Simulation summary

compound, symmetry, method, result, experiment
beta-CuAlCl4, -, DFT-HSE06, computed minimum direct band gap 4.61 eV; bandgap calculated with spin–orbit coupling (SOC) 4.58 eV, "CuAlCl4 (P-42c): optical gap 4.39 eV (powder, diffuse reflectance)"
Fr2LiPuI6, Fm-3m, r2SCAN+U, average net Bader charge per Fr atom 0.86 e; average net Bader charge per Li atom 0.92 e; average net Bader charge per Pu atom 1.79 e; average net Bader charge per I atom -0.74 e, -